PBEsol predicts that tetragonal CeAu₄ZnGa (I4̄m2) has a volume per atom of 18 Å3/atom. r2SCAN gives tetragonal CrRh₂Ni₉ (P4/mmm) (remark: doubtful) a volume per atom of 11 Å3/atom. r2SCAN gives orthorhombic Pt₅PdCo₆ (Immm) (under biaxial strain of +2.4% in the (001) plane) a volume per atom of 14 Å3/atom. PBEsol predicts that orthorhombic Pt₂Ag (Cmcm) (remark: doubtful: it relaxed to a cell whose proportions differ from the given one's by over 8%) has a volume per atom of 15 Å3/atom. LDA predicts that rhombohedral CsBiSe₂ (R3m) has a volume per atom of 32 Å3/atom. r2SCAN predicts that orthorhombic Sr₂CoO₃H (Immm) has a volume per atom of 12 Å3/atom. As measured, unstrained SeO2 (P42/mbc) has a volume of 14.75 Å³/atom (286 K, diffraction). r²SCAN+D3(BJ) gives SeO2 (Pmc21) (+0.75% biaxial strain in the (100) plane) a volume per atom of 14 Å3/atom. PBEsol predicts that hexagonal RuPt₂CoGe₂ (P6̄m2) has a volume per atom of 14 Å3/atom.